Calculated properties

| formula | symmetry | case | functional | remark | result | observed |
|---|---|---|---|---|---|---|
| PdPtS4 | C2/m | - | HSE06 | - | computed monolayer energy gap 1.85 eV | - |
| CaAl2Si2-type BaMg2As2 | P-3m1 | Se on As's site, in the growth that favours it most | r2SCAN+rVV10 with HSE06 band edges | - | E_form at the VBM (q = +1) -0.94 eV; E_form at the VBM (q = 0) 0.70 eV | - |
| tetragonal zircon BVO | I41/amd, #141 | - | r2SCAN | - | V/N 14.3 Å³/atom | volume 14.63 Å³/atom (diffraction) |
| Ga5P3Se3 | Pmm2 | P vacancy, site 1c at 0.5 0 0.75 | r2SCAN with HSE06 band edges | further charges may be stable | emission bandwidth at room temperature for electron capture by a center of charge 0 0.33 eV | - |